First-principles data

| Formula | Symmetry | Case | Theory | Remark | Magnetization M [μ_B/atom] | lab value |
|---|---|---|---|---|---|---|
| Co2GaTi | I4/mmm, tetragonal | - | DFT-PBEsol | - | 0.25 | Co2GaTi (Fm-3m): saturation moment per atom 0.1875 μB |
| copper metasilicate | Pmma, orthorhombic | +1% (001) biaxial strain, out-of-plane dimension fixed | DFT (LDA) | not the ground state | 0.20 | - |
| Au2Ba2CoO2Se2 | I4/mmm, tetragonal | - | DFT-r2SCAN | - | 0.33 | - |
| CoKO2 | P4/nmm, tetragonal | -2% isotropic strain within the (001) plane | LDA+U | not the ground state | 1.00 | - |
| L12-ordered CrPt3 | - | - | DFT-PBEsol | - | 0.66 | saturation moment per atom 0.545 μB (Cu3Au type, 0 K, ordered state) |
| F6MnV | R-3, rhombohedral | - | TASK | - | 0.75 | - |
| L10 FeNi | - | - | LDA+SOC | - | 1.58 | FeNi (alloy, Fm-3m): saturation moment per atom 1.64 μB (magnetic induction) |
| F4Rb2V | I4/mmm, tetragonal | -0.5% isotropic strain within the (001) plane | DFT-PBEsol | - | 0.00 | - |